Relaxed structures from a DFT study of interstitial Cu in HfSiO4 (I41/amd)

They can include metastable forms and reference structures, such as a clean host or a free molecule. Learned potentials proposed many of the starting structures, and made any amorphous part.

A periodic cell (CuHf16O64Si16, charge +1), relaxed in r2SCAN with forces of up to 0.20 eV/Å left:
97
Lattice="6.5812 -6.5812 5.9708 6.5812 6.5812 5.9708 -6.5812 -6.5812 5.9708" pbc="T T T"
Cu 1.554 0.07 2.337
O -1.22 -1.657 2.626
O 1.218 -1.806 2.687
Si -0.047 -1.68 3.744
Hf 3.335 1.691 3.759
O 3.334 -2.872 4.141
O 3.299 -0.427 4.12
O -0.052 -2.872 4.83
O -0.003 -0.418 4.771
Hf -0.006 -4.942 5.217
Si 3.288 -1.642 5.212
O -2.076 -4.909 5.607
O 2.061 -4.937 5.627
O 4.495 -4.945 5.628
O 2.063 1.639 5.609
O 4.494 1.654 5.633
O -4.529 -4.946 5.658
O 2.057 -1.651 6.276
O 4.498 -1.625 6.297
Si -3.274 -4.91 6.689
Si 3.275 -4.936 6.71
Hf -0.01 -1.651 6.717
Hf 6.568 -1.611 6.699
Si 3.267 1.643 6.71
Hf 6.533 4.89 6.675
O -0.025 -6.155 7.123
O 6.468 -6.11 7.142
O -0.007 -3.718 7.131
O 6.517 -3.671 7.084
O 6.575 0.438 7.12
O 6.557 2.857 7.108
O -3.176 -6.172 7.748
O 3.28 -6.152 7.79
O -3.291 -3.731 7.804
O 3.272 -3.714 7.783
O 3.269 0.427 7.787
O 3.27 2.864 7.782
Hf -3.193 -8.335 8.195
Hf 3.28 -8.225 8.202
Si -0.012 -4.936 8.2
Si 6.448 -4.821 8.196
Hf 3.28 -1.646 8.2
Si 6.57 1.649 8.202
O -1.185 -8.24 8.604
O 1.229 -8.213 8.609
O -1.23 -1.638 8.618
O 1.206 -1.633 8.612
O 5.349 -1.646 8.619
O 7.786 -1.647 8.611
O -1.222 -4.923 9.292
O 1.196 -4.943 9.285
O 5.297 -4.876 9.306
O 7.734 -4.807 9.259
O 5.352 1.645 9.273
O 7.789 1.664 9.279
Si 0.024 -8.221 9.692
Hf 3.244 -4.935 9.701
Si -0.009 -1.634 9.691
Si 6.57 -1.643 9.692
Hf 3.283 1.643 9.685
Hf 9.859 1.628 9.705
O 3.283 -9.447 10.105
O 3.287 -7.011 10.109
O 3.252 -2.864 10.108
O 9.867 -2.854 10.113
O 3.286 -0.425 10.121
O 9.856 -0.427 10.106
O 0.005 -9.438 10.759
O -0.008 -7.001 10.766
O -0.015 -2.859 10.769
O 6.578 -2.861 10.777
O -0.004 -0.43 10.79
O 6.571 -0.428 10.773
Hf -0.022 -11.5 11.161
Si 3.283 -8.231 11.186
Hf -0.008 -4.938 11.187
Hf 6.551 -4.921 11.212
Si 3.273 -1.651 11.189
Si 9.855 -1.635 11.186
O 4.491 -4.955 11.609
O 2.053 -4.942 11.608
O 2.063 -8.236 12.263
O 4.498 -8.226 12.27
O 2.064 -1.651 12.287
O 4.507 -1.7 12.258
O 8.644 -1.641 12.264
O 11.074 -1.647 12.259
Si 3.275 -4.973 12.679
Hf 6.589 -1.642 12.668
O 6.573 -6.152 13.084
O 6.578 -3.721 13.094
O 3.266 -6.177 13.763
O 3.297 -3.763 13.763
Hf 3.278 -8.228 14.17
Si 6.574 -4.941 14.172
O 5.353 -4.946 15.248
O 7.788 -4.94 15.256

A periodic cell (CuHf16O64Si16, charge +3), relaxed in r2SCAN with forces of up to 0.41 eV/Å left:
97
Lattice="6.5812 -6.5812 5.9708 6.5812 6.5812 5.9708 -6.5812 -6.5812 5.9708" pbc="T T T"
Cu 1.654 0.246 1.524
O -1.21 -1.686 2.649
O 1.235 -1.572 2.649
Si -0.004 -1.626 3.745
Hf 3.375 1.699 3.799
O 3.301 -0.424 4.114
O 3.322 -2.865 4.174
O 0.038 -2.849 4.805
O -0.009 -0.391 4.801
Hf 0.044 -4.927 5.214
Si 3.292 -1.617 5.237
O -2.037 -4.856 5.573
O 2.063 1.65 5.585
O 4.505 1.669 5.647
O 4.512 -4.961 5.665
O 2.088 -4.927 5.655
O -4.535 -4.972 5.829
O 2.072 -1.624 6.308
O 4.508 -1.607 6.311
Si 3.289 -4.924 6.749
Si -3.153 -4.789 6.689
Hf 0.004 -1.645 6.733
Hf 6.579 -1.611 6.726
Si 3.261 1.657 6.703
Hf 6.444 4.79 6.682
O -0.012 -6.144 7.127
O 0.003 -3.712 7.136
O 6.468 -3.695 7.098
O 6.589 0.427 7.129
O 6.614 2.838 7.133
O 6.453 -6.158 7.206
O -3.147 -6.144 7.732
O 3.31 -6.138 7.828
O -3.176 -3.693 7.845
O 3.3 -3.708 7.827
O 3.264 0.448 7.788
O 3.264 2.872 7.786
Hf 3.269 -8.209 8.239
Si 0.013 -4.93 8.206
Si 6.432 -4.805 8.233
Hf 3.284 -1.633 8.215
Si 6.598 1.622 8.218
Hf -3.162 -8.374 8.286
O -1.179 -8.23 8.64
O 1.23 -8.203 8.627
O 5.351 -1.653 8.645
O 7.789 -1.661 8.625
O -1.219 -1.621 8.645
O 1.215 -1.621 8.644
O 7.87 -5.04 9.007
O -1.208 -4.957 9.293
O 1.21 -4.93 9.303
O 5.372 1.648 9.266
O 7.804 1.635 9.304
O 5.355 -4.862 9.384
Hf 3.327 1.66 9.636
Si 0.04 -8.214 9.718
Hf 3.249 -4.922 9.742
Si 6.578 -1.656 9.712
Si -0.002 -1.619 9.719
Hf 9.857 1.62 9.736
O 3.262 -9.456 10.14
O 3.301 -7.005 10.13
O 9.845 -2.855 10.135
O 3.313 -0.381 10.141
O 9.859 -0.424 10.13
O 3.222 -2.836 10.173
O 0.022 -9.433 10.785
O 0.01 -7.003 10.792
O -0.016 -2.863 10.789
O 6.625 -2.899 10.77
O -0.016 -0.422 10.833
O 6.568 -0.442 10.798
Hf -0.06 -11.462 11.142
Si 3.294 -8.222 11.209
Hf 0.014 -4.964 11.197
Si 3.296 -1.597 11.211
Si 9.83 -1.635 11.203
Hf 6.525 -4.938 11.308
O 2.061 -4.945 11.623
O 4.49 -4.929 11.658
O 2.08 -8.237 12.294
O 4.518 -8.222 12.281
O 4.493 -1.687 12.308
O 11.048 -1.653 12.283
O 8.64 -1.623 12.295
O 2.05 -1.474 12.32
Si 3.265 -4.957 12.708
Hf 6.601 -1.632 12.69
O 6.588 -6.139 13.132
O 6.593 -3.712 13.133
O 3.28 -6.15 13.798
O 3.246 -3.738 13.788
Hf 3.292 -8.19 14.191
Si 6.594 -4.926 14.215
O 5.358 -4.914 15.276
O 7.798 -4.931 15.316

A periodic cell (CuHf16O64Si16, charge -1), relaxed in r2SCAN with forces of up to 0.26 eV/Å left:
97
Lattice="6.5812 -6.5812 5.9708 6.5812 6.5812 5.9708 -6.5812 -6.5812 5.9708" pbc="T T T"
Cu 1.428 -0.236 2.573
O -1.235 -1.627 2.662
Si 0.158 -1.732 3.608
Hf 3.332 1.667 3.744
O 3.395 -0.42 4.132
O 3.293 -2.858 4.154
O -0.066 -0.453 4.834
O 0.064 -2.828 4.875
Hf 0.025 -4.916 5.201
Si 3.33 -1.622 5.222
O -4.506 -4.898 5.644
O -2.064 -4.927 5.637
O 4.507 -4.91 5.634
O 2.047 1.634 5.627
O 4.439 1.552 5.562
O 2.086 -4.941 5.666
O 2.114 -1.593 6.296
O 4.538 -1.612 6.311
Si -3.283 -4.918 6.704
Si 3.306 -4.917 6.728
Hf 0.005 -1.625 6.66
Si 3.279 1.646 6.699
Hf 6.549 4.84 6.748
Hf 6.606 -1.486 6.756
O 6.123 2.815 6.865
O -0.007 -6.142 7.134
O 6.509 -6.027 7.107
O 0.017 -3.699 7.137
O 6.552 -3.587 7.126
O 6.699 0.581 7.172
O -3.313 -6.161 7.774
O 3.304 -6.125 7.814
O -3.275 -3.726 7.808
O 3.301 -3.69 7.791
O 3.323 0.458 7.811
O 3.284 2.882 7.755
Hf -3.251 -8.37 8.204
Hf 3.328 -8.205 8.216
Si 0.012 -4.918 8.197
Si 6.489 -4.791 8.182
Hf 3.297 -1.619 8.209
Si 6.689 1.976 8.225
O 7.428 3.632 8.468
O -1.198 -8.212 8.617
O 1.229 -8.187 8.618
O -1.207 -1.617 8.617
O 1.239 -1.583 8.598
O 5.374 -1.569 8.634
O 7.817 -1.621 8.653
O 7.764 -4.879 9.245
O -1.215 -4.921 9.267
O 1.224 -4.932 9.273
O 5.328 -4.858 9.296
O 5.42 1.798 9.303
O 7.833 1.448 9.361
Si 0.019 -8.206 9.704
Hf 3.265 -4.917 9.713
Si 0.025 -1.596 9.682
Si 6.587 -1.62 9.718
Hf 9.858 1.611 9.722
Hf 3.347 1.674 9.686
O 3.281 -9.427 10.104
O 3.274 -6.987 10.137
O 9.89 -2.864 10.135
O 3.289 -2.838 10.101
O 9.901 -0.438 10.111
O 3.288 -0.403 10.15
O 0.043 -2.846 10.706
O 0.014 -9.422 10.763
O 0.005 -6.988 10.79
O 6.583 -2.865 10.768
O 0.031 -0.401 10.783
O 6.545 -0.436 10.826
Hf 0.007 -11.48 11.178
Si 3.292 -8.22 11.194
Hf 6.55 -4.973 11.206
Hf -0.038 -4.914 11.192
Si 3.28 -1.644 11.204
Si 9.872 -1.635 11.2
O 4.494 -4.95 11.601
O 2.065 -4.879 11.622
O 4.495 -8.257 12.282
O 2.074 -8.221 12.275
O 2.072 -1.72 12.298
O 4.499 -1.679 12.282
O 8.649 -1.63 12.263
O 11.076 -1.583 12.274
Si 3.291 -4.982 12.683
Hf 6.586 -1.635 12.683
O 6.579 -6.13 13.102
O 6.575 -3.706 13.102
O 3.304 -6.2 13.745
O 3.361 -3.801 13.792
Hf 3.309 -8.23 14.177
Si 6.596 -4.919 14.185
O 7.828 -4.909 15.245
O 5.385 -4.938 15.27

A periodic cell (CuHf16O64Si16, charge -3), relaxed in r2SCAN with forces of up to 0.16 eV/Å left:
97
Lattice="6.5812 -6.5812 5.9708 6.5812 6.5812 5.9708 -6.5812 -6.5812 5.9708" pbc="T T T"
O 1.231 -1.709 2.655
O -1.207 -1.634 2.664
Si 0.021 -1.675 3.739
Hf 3.284 1.696 3.689
O 3.218 -2.761 4.054
O 3.309 -0.375 4.117
O 0.021 -2.889 4.824
O 0.024 -0.468 4.818
Si 3.283 -1.612 5.194
Hf 0.106 -4.974 5.286
O 4.491 -4.476 5.373
O -2.035 -4.99 5.576
O -4.41 -4.789 5.558
O 2.236 -5.017 5.653
O 2.066 1.632 5.654
O 4.505 1.615 5.716
O 2.079 -1.674 6.295
O 4.503 -1.625 6.271
Si 3.625 -5.039 6.702
Hf -0.005 -1.693 6.732
Hf 6.585 -1.661 6.714
Si 3.266 1.618 6.745
Hf 6.5 4.988 6.734
Si -3.162 -5.077 6.816
O 5.323 -5.811 6.965
O 0.179 -6.196 7.091
O -0.117 -3.779 7.131
O 6.58 -3.696 7.145
O 6.617 0.426 7.146
O 6.583 2.88 7.151
Cu -4.933 -6.327 7.429
O 3.114 -6.195 7.833
O 3.411 -3.781 7.795
O -3.284 -3.693 7.783
O 3.261 0.383 7.804
O 3.266 2.843 7.817
O -2.025 -5.805 7.963
Si 6.466 -5.082 8.112
Hf -3.216 -8.178 8.194
Hf 3.276 -8.224 8.225
Si -0.328 -5.037 8.223
Hf 3.295 -1.696 8.192
Si 6.591 1.649 8.219
O -1.168 -8.295 8.618
O 1.241 -8.256 8.637
O 1.211 -1.675 8.63
O 5.358 -1.641 8.61
O 7.794 -1.634 8.625
O -1.213 -1.627 8.655
O 1.059 -5.016 9.272
O 5.331 -4.995 9.349
O 5.371 1.633 9.272
O 7.807 1.662 9.306
O 7.702 -4.792 9.369
Hf 3.19 -4.975 9.642
O -1.198 -4.474 9.551
Si 0.03 -8.216 9.708
Si 6.571 -1.653 9.691
Si 0.007 -1.613 9.731
Hf 9.891 1.714 9.699
Hf 3.306 1.646 9.755
O 3.349 -9.416 10.1
O 3.276 -7.012 10.143
O 3.268 -2.887 10.102
O 9.8 -2.828 10.104
O 3.268 -0.465 10.107
O 9.921 -0.406 10.134
O 0.069 -9.41 10.792
O -0.051 -6.986 10.761
O 6.521 -2.835 10.796
O -0.021 -0.375 10.806
O 6.595 -0.431 10.754
O 0.074 -2.76 10.873
Hf 6.564 -4.938 11.14
Hf 0.006 -11.466 11.237
Si 3.299 -8.234 11.206
Hf -0.016 -4.868 11.196
Si 3.27 -1.672 11.186
Si 9.838 -1.635 11.189
O 2.065 -4.918 11.59
O 4.501 -4.947 11.623
O 2.077 -8.216 12.272
O 4.514 -8.223 12.286
O 2.058 -1.698 12.271
O 8.628 -1.676 12.26
O 11.037 -1.715 12.279
O 4.495 -1.633 12.263
Si 3.281 -4.933 12.677
Hf 6.592 -1.645 12.673
O 6.612 -6.198 13.092
O 6.607 -3.738 13.079
O 3.286 -3.7 13.743
O 3.254 -6.155 13.75
Hf 3.287 -8.24 14.179
Si 6.605 -4.963 14.151
O 5.365 -4.964 15.177
O 7.805 -4.95 15.243

A periodic cell (CuHf16O64Si16, charge -2, atomic moments summing to 0.7 μB), relaxed in r2SCAN with forces of up to 0.21 eV/Å left:
97
Lattice="6.5812 -6.5812 5.9708 6.5812 6.5812 5.9708 -6.5812 -6.5812 5.9708" pbc="T T T"
O -1.259 -1.64 2.69
Cu 1.496 -0.203 2.747
Si 0.172 -1.72 3.602
Hf 3.306 1.605 3.731
O 3.293 -2.882 4.165
O 3.666 -0.477 4.162
O -0.112 -0.445 4.845
O 0.071 -2.821 4.876
Hf 0.019 -4.906 5.199
Si 3.378 -1.642 5.229
O -4.51 -4.902 5.639
O -2.068 -4.919 5.624
O 4.487 -4.9 5.621
O 2.032 1.597 5.628
O 4.43 1.566 5.568
O 2.073 -4.949 5.666
O 2.129 -1.566 6.272
O 4.548 -1.672 6.362
Si -3.284 -4.922 6.697
Si 3.295 -4.918 6.725
Hf 0.009 -1.621 6.652
Si 3.269 1.641 6.695
Hf 6.61 -1.485 6.759
Hf 6.555 4.884 6.799
O 6.121 2.826 6.854
O -0.008 -6.141 7.124
O 6.453 -6.003 7.066
O 0.017 -3.7 7.135
O 6.536 -3.579 7.117
O 6.685 0.583 7.176
O -3.284 -6.17 7.75
O 3.302 -6.125 7.811
O -3.277 -3.729 7.796
O 3.28 -3.693 7.792
O 3.326 0.456 7.812
O 3.267 2.877 7.752
Hf -3.23 -8.351 8.235
Hf 3.334 -8.205 8.209
Si 0.009 -4.923 8.195
Si 6.464 -4.797 8.164
Hf 3.298 -1.621 8.209
Si 6.68 1.993 8.211
O 7.416 3.643 8.468
O -1.162 -8.239 8.59
O 1.245 -8.182 8.622
O -1.205 -1.62 8.614
O 1.239 -1.576 8.579
O 7.812 -1.614 8.649
O 5.37 -1.564 8.65
O 7.722 -4.832 9.228
O -1.205 -4.933 9.266
O 1.231 -4.947 9.261
O 5.304 -4.859 9.289
O 5.415 1.806 9.296
O 7.824 1.46 9.352
Si 0.03 -8.201 9.703
Hf 3.254 -4.916 9.718
Si 0.031 -1.603 9.678
Si 6.589 -1.617 9.721
Hf 9.849 1.608 9.716
Hf 3.34 1.676 9.682
O 3.272 -9.43 10.108
O 3.271 -6.986 10.144
O 9.867 -2.865 10.126
O 3.275 -2.833 10.107
O 3.282 -0.4 10.148
O 9.898 -0.438 10.111
O 0.076 -2.863 10.675
O 0.011 -9.42 10.758
O 0.024 -6.989 10.797
O 6.578 -2.859 10.771
O 0.032 -0.396 10.763
O 6.553 -0.429 10.821
Hf -0.005 -11.483 11.179
Si 3.293 -8.223 11.196
Hf 6.542 -4.973 11.198
Hf -0.059 -4.898 11.184
Si 3.272 -1.636 11.214
Si 9.869 -1.645 11.195
O 2.057 -4.883 11.623
O 4.487 -4.939 11.604
O 4.495 -8.265 12.284
O 2.077 -8.227 12.279
O 2.077 -1.688 12.318
O 4.509 -1.674 12.268
O 8.641 -1.633 12.256
O 11.065 -1.577 12.277
Si 3.282 -4.979 12.686
Hf 6.588 -1.636 12.681
O 6.566 -6.133 13.104
O 6.581 -3.712 13.092
O 3.3 -6.204 13.742
O 3.348 -3.802 13.795
Hf 3.312 -8.25 14.186
Si 6.592 -4.919 14.18
O 7.825 -4.907 15.237
O 5.38 -4.933 15.263

A periodic cell (CuHf16O64Si16, atomic moments summing to 0.7 μB), relaxed in r2SCAN with forces of up to 0.11 eV/Å left:
97
Lattice="6.5812 -6.5812 5.9708 6.5812 6.5812 5.9708 -6.5812 -6.5812 5.9708" pbc="T T T"
Cu 1.469 0.034 2.309
O -1.186 -1.662 2.633
O 1.302 -1.88 2.751
Si 0.002 -1.665 3.742
Hf 3.32 1.703 3.788
O 3.37 -2.857 4.137
O 3.301 -0.418 4.137
O -0.059 -2.864 4.839
O 0.025 -0.431 4.809
Hf -0.019 -4.928 5.224
Si 3.311 -1.639 5.217
O -2.091 -4.931 5.63
O 2.034 -4.933 5.642
O 4.428 -4.847 5.561
O 4.513 1.654 5.649
O -4.533 -4.957 5.651
O 2.089 1.643 5.662
O 2.082 -1.665 6.28
O 4.517 -1.623 6.306
Si -3.302 -4.927 6.71
Si 3.27 -4.923 6.7
Hf 6.589 -1.655 6.726
Hf 0.004 -1.645 6.709
Si 3.3 1.644 6.738
Hf 6.543 4.945 6.674
O 6.122 -6.069 6.939
O -0.023 -6.154 7.138
O -0.011 -3.72 7.137
O 6.578 -3.706 7.121
O 6.588 0.431 7.135
O 6.561 2.862 7.11
O -3.213 -6.182 7.777
O 3.287 -6.149 7.773
O -3.282 -3.732 7.807
O 3.289 -3.718 7.792
O 3.299 0.424 7.808
O 3.298 2.865 7.806
Hf -3.176 -8.342 8.207
Hf 3.309 -8.223 8.21
Si 6.536 -4.963 8.175
Si -0.002 -4.935 8.214
Hf 3.299 -1.651 8.204
Si 6.573 1.657 8.204
O -1.167 -8.236 8.618
O 1.25 -8.217 8.625
O 1.226 -1.659 8.6
O -1.213 -1.645 8.617
O 5.366 -1.645 8.629
O 7.804 -1.639 8.633
O -1.21 -4.923 9.304
O 1.221 -4.941 9.283
O 5.356 -4.901 9.308
O 5.357 1.647 9.284
O 7.79 1.674 9.283
O 7.786 -4.692 9.385
Si 0.043 -8.219 9.707
Hf 3.302 -4.938 9.692
Si 0.014 -1.653 9.681
Si 6.582 -1.636 9.706
Hf 3.279 1.641 9.707
Hf 9.855 1.644 9.699
O 3.299 -9.446 10.119
O 3.311 -7.015 10.108
O 3.283 -2.867 10.113
O 9.895 -2.839 10.117
O 3.29 -0.436 10.128
O 9.871 -0.416 10.12
O 0.011 -9.431 10.779
O 0.015 -7.001 10.778
O 0.006 -2.864 10.767
O 6.563 -2.825 10.815
O 0.035 -0.438 10.752
O 6.581 -0.412 10.777
Hf -0.061 -11.505 11.175
Si 3.299 -8.229 11.193
Hf 0.016 -4.937 11.201
Hf 6.584 -4.905 11.193
Si 3.288 -1.659 11.198
Si 9.867 -1.628 11.194
O 4.512 -4.958 11.606
O 2.08 -4.945 11.606
O 2.079 -8.233 12.269
O 4.507 -8.221 12.28
O 2.081 -1.672 12.292
O 4.516 -1.68 12.272
O 11.076 -1.67 12.267
O 8.655 -1.638 12.271
Si 3.298 -4.977 12.676
Hf 6.6 -1.638 12.679
O 6.592 -6.155 13.096
O 6.585 -3.717 13.102
O 3.277 -6.178 13.762
O 3.328 -3.765 13.759
Hf 3.291 -8.23 14.173
Si 6.588 -4.941 14.173
O 5.362 -4.948 15.243
O 7.802 -4.932 15.249

A periodic cell (CuHf16O64Si16, charge +2, atomic moments summing to 1 μB), relaxed in r2SCAN with forces of up to 0.39 eV/Å left:
97
Lattice="6.5812 -6.5812 5.9708 6.5812 6.5812 5.9708 -6.5812 -6.5812 5.9708" pbc="T T T"
Cu 1.649 0.204 1.564
O -1.212 -1.689 2.652
O 1.234 -1.612 2.657
Si -0.003 -1.638 3.744
Hf 3.356 1.69 3.779
O 3.301 -0.426 4.119
O 3.32 -2.861 4.169
O 0.029 -2.851 4.816
O -0.011 -0.401 4.798
Hf 0.033 -4.927 5.218
Si 3.293 -1.62 5.237
O -2.035 -4.851 5.58
O 4.502 -4.936 5.645
O 2.069 1.649 5.599
O 4.503 1.664 5.649
O 2.081 -4.929 5.654
O -4.514 -4.964 5.781
O 2.073 -1.626 6.307
O 4.509 -1.609 6.312
Si 3.291 -4.923 6.739
Si -3.164 -4.82 6.698
Hf 0.002 -1.642 6.732
Hf 6.58 -1.616 6.727
Si 3.267 1.655 6.714
Hf 6.457 4.814 6.687
O -0.016 -6.143 7.134
O 0.002 -3.709 7.142
O 6.49 -3.691 7.11
O 6.587 0.429 7.131
O 6.6 2.841 7.13
O 6.406 -6.142 7.193
O -3.103 -6.133 7.755
O 3.312 -6.137 7.819
O -3.204 -3.69 7.834
O 3.296 -3.706 7.817
O 3.268 0.445 7.798
O 3.265 2.872 7.794
Hf 3.276 -8.211 8.235
Si 0.007 -4.928 8.213
Si 6.441 -4.824 8.235
Hf 3.285 -1.632 8.22
Si 6.591 1.628 8.218
Hf -3.165 -8.354 8.273
O -1.176 -8.241 8.639
O 1.233 -8.202 8.628
O -1.22 -1.621 8.642
O 1.216 -1.622 8.64
O 5.354 -1.647 8.643
O 7.791 -1.65 8.627
O 7.835 -5.014 9.089
O -1.203 -4.933 9.31
O 1.214 -4.932 9.3
O 5.367 1.649 9.27
O 7.802 1.642 9.301
O 5.34 -4.848 9.378
Si 0.04 -8.217 9.718
Hf 3.256 -4.918 9.737
Si -0.002 -1.621 9.715
Si 6.579 -1.648 9.713
Hf 9.863 1.628 9.731
Hf 3.312 1.659 9.668
O 3.267 -9.444 10.131
O 3.301 -6.999 10.129
O 9.846 -2.854 10.131
O 3.313 -0.393 10.144
O 9.86 -0.423 10.13
O 3.232 -2.84 10.157
O 0.024 -9.434 10.787
O 0.01 -7.003 10.79
O -0.015 -2.858 10.789
O 6.62 -2.881 10.78
O -0.013 -0.424 10.827
O 6.569 -0.433 10.796
Hf -0.047 -11.475 11.162
Si 3.294 -8.218 11.207
Hf 0.009 -4.954 11.196
Si 3.29 -1.612 11.214
Si 9.833 -1.636 11.202
Hf 6.544 -4.935 11.269
O 2.065 -4.938 11.625
O 4.498 -4.931 11.653
O 2.079 -8.228 12.29
O 4.516 -8.219 12.28
O 4.5 -1.693 12.3
O 11.049 -1.66 12.281
O 8.64 -1.622 12.292
O 2.055 -1.518 12.318
Si 3.274 -4.953 12.707
Hf 6.596 -1.634 12.689
O 6.59 -6.14 13.118
O 6.596 -3.714 13.122
O 3.281 -6.152 13.793
O 3.265 -3.737 13.79
Hf 3.291 -8.197 14.189
Si 6.593 -4.929 14.204
O 5.363 -4.919 15.271
O 7.795 -4.933 15.306

A periodic cell (CuHf16O64Si16, charge -5), relaxed in r2SCAN with forces of up to 0.46 eV/Å left:
97
Lattice="6.5812 -6.5812 5.9708 6.5812 6.5812 5.9708 -6.5812 -6.5812 5.9708" pbc="T T T"
O 1.252 -1.658 2.718
O -1.338 -1.659 2.791
Si -0.025 -1.647 3.708
Hf 3.279 1.607 3.702
O 3.201 -2.893 4.227
O 3.293 -0.407 4.239
O -0.034 -2.853 4.83
O -0.025 -0.441 4.819
Hf -0.118 -4.926 5.243
Si 3.256 -1.652 5.244
O -4.458 -4.603 5.361
O 4.405 -4.867 5.62
O 4.485 1.66 5.616
O -2.185 -5.027 5.682
O 1.955 -4.954 5.689
O 2.023 1.665 5.678
O 4.484 -1.686 6.319
O 2.036 -1.632 6.319
Si -3.588 -5.081 6.745
Si 3.202 -4.899 6.712
Hf 6.549 -1.684 6.718
Hf -0.019 -1.622 6.709
Si 3.278 1.645 6.691
O -5.24 -5.833 7.022
O -0.045 -6.144 7.129
O -0.076 -3.704 7.142
O 6.538 2.84 7.076
O 6.585 -3.719 7.16
O 6.544 0.401 7.167
Cu 5.393 -6.715 7.257
O 3.34 0.411 7.732
O 3.269 -6.14 7.779
O -3.451 -3.751 7.786
O 3.235 -3.695 7.789
O 3.308 2.86 7.771
O -3.027 -6.135 7.928
Hf -3.26 -8.339 8.142
Si 6.651 -5.126 8.112
Hf 3.259 -8.268 8.216
Si -0.031 -4.932 8.212
Si 6.593 1.673 8.19
Hf 3.289 -1.63 8.254
O -1.168 -8.166 8.607
O 5.373 -1.663 8.606
O 1.184 -1.596 8.575
O 7.782 -1.637 8.624
O 1.233 -8.237 8.669
O -1.24 -1.616 8.655
O 1.225 -4.96 9.228
O -1.193 -4.883 9.332
O 5.381 -4.85 9.347
O 5.384 1.687 9.297
O 7.813 1.71 9.263
O 7.752 -4.973 9.374
Si -0.004 -8.23 9.714
Hf 3.306 -4.884 9.75
Si 0.018 -1.635 9.71
Si 6.564 -1.638 9.701
Hf 9.935 1.643 9.704
Hf 3.296 1.65 9.683
O 3.373 -0.407 10.03
O 3.324 -9.396 10.079
O 3.286 -6.989 10.112
O 9.841 -2.858 10.106
O 3.294 -2.821 10.065
O 9.818 -0.44 10.102
O 0.066 -2.908 10.692
O 6.553 -0.4 10.747
O -0.058 -9.46 10.771
O -0.031 -7.024 10.799
O 6.585 -2.833 10.789
O 0.106 -0.426 10.793
Si 3.273 -8.205 11.177
Hf 0.014 -4.921 11.203
Hf 6.512 -4.912 11.163
Si 9.807 -1.649 11.197
Hf 0.054 -11.559 11.307
Si 3.063 -1.588 11.251
O 2.052 -5.121 11.537
O 4.429 -4.809 11.615
O 2.044 -8.232 12.246
O 4.5 -1.667 12.196
O 4.467 -8.219 12.29
O 8.564 -1.655 12.252
O 10.989 -1.603 12.291
Hf 0.873 -1.647 12.492
Si 3.193 -4.654 12.74
O 2.403 -3.105 12.726
Hf 6.48 -1.646 12.685
O 6.47 -6.147 13.069
O 6.544 -3.713 13.133
O 3.155 -6.078 13.732
O 3.951 -3.879 14.065
Hf 3.252 -8.201 14.157
Si 6.556 -4.961 14.19
O 7.883 -4.971 15.089
O 5.495 -5.149 15.411

A periodic cell (CuHf16O64Si16, charge -4, atomic moments summing to 0.7 μB), relaxed in r2SCAN with forces of up to 0.23 eV/Å left:
97
Lattice="6.5812 -6.5812 5.9708 6.5812 6.5812 5.9708 -6.5812 -6.5812 5.9708" pbc="T T T"
O 1.217 -1.93 2.7
O -1.214 -1.63 2.675
Si 0.021 -1.712 3.746
Hf 3.276 1.682 3.658
O 3.251 -2.768 4.072
O 3.307 -0.377 4.139
O 0.053 -0.483 4.805
O -0.027 -2.898 4.867
Si 3.291 -1.619 5.206
Hf 0.106 -4.976 5.292
O 4.505 -4.499 5.365
O -4.358 -4.641 5.493
O -2.018 -4.986 5.565
O 2.064 1.633 5.647
O 2.241 -5.009 5.66
O 4.506 1.604 5.717
O 2.081 -1.69 6.3
O 4.505 -1.623 6.287
Si 3.639 -5.038 6.7
Hf -0.005 -1.697 6.735
Hf 6.589 -1.675 6.721
Si 3.262 1.616 6.736
Si -3.178 -5.045 6.782
Hf 6.509 4.996 6.777
O 5.33 -5.821 6.968
O 0.176 -6.197 7.097
O -0.115 -3.779 7.145
O 6.566 2.862 7.136
O 6.557 -3.682 7.176
O 6.628 0.416 7.151
Cu -4.92 -6.316 7.357
O 3.118 -6.19 7.833
O 3.425 -3.778 7.797
O -3.269 -3.668 7.776
O 3.252 0.382 7.793
O 3.26 2.845 7.806
O -2.03 -5.786 7.958
Si 6.497 -5.126 8.105
Hf -3.26 -8.172 8.212
Hf 3.278 -8.217 8.219
Si -0.341 -5.039 8.228
Hf 3.293 -1.689 8.198
Si 6.596 1.644 8.218
O -1.169 -8.279 8.617
O 1.242 -8.259 8.644
O 1.212 -1.666 8.631
O 5.35 -1.629 8.625
O 7.793 -1.637 8.631
O -1.211 -1.625 8.659
O 1.058 -5.015 9.271
O 5.342 -5.015 9.349
O 5.371 1.635 9.262
O 7.803 1.651 9.318
O 7.708 -4.777 9.367
Hf 3.197 -4.965 9.642
O -1.199 -4.473 9.56
Si 0.025 -8.215 9.712
Si 6.569 -1.655 9.696
Si 0.01 -1.609 9.739
Hf 3.305 1.673 9.739
Hf 9.897 1.718 9.692
O 3.392 -9.381 10.07
O 3.264 -6.993 10.146
O 3.262 -2.871 10.107
O 9.802 -2.834 10.107
O 3.261 -0.446 10.111
O 9.913 -0.411 10.134
O 0.062 -9.4 10.804
O -0.053 -6.98 10.76
O 6.515 -2.836 10.8
O -0.022 -0.372 10.805
O 6.595 -0.434 10.76
O 0.091 -2.76 10.871
Hf 6.569 -4.944 11.131
Si 3.304 -8.223 11.2
Hf -0.017 -4.861 11.2
Si 3.267 -1.65 11.193
Si 9.836 -1.64 11.191
Hf 0.052 -11.474 11.303
O 2.066 -4.915 11.578
O 4.5 -4.946 11.624
O 2.079 -8.222 12.263
O 4.515 -8.203 12.284
O 2.051 -1.67 12.275
O 8.623 -1.675 12.26
O 11.033 -1.708 12.282
O 4.493 -1.635 12.264
Si 3.274 -4.935 12.674
Hf 6.58 -1.65 12.683
O 6.619 -6.2 13.076
O 6.612 -3.74 13.075
O 3.231 -6.166 13.735
O 3.256 -3.708 13.737
Si 6.592 -4.97 14.146
Hf 3.287 -8.237 14.182
O 5.319 -4.985 15.114
O 7.79 -4.958 15.236
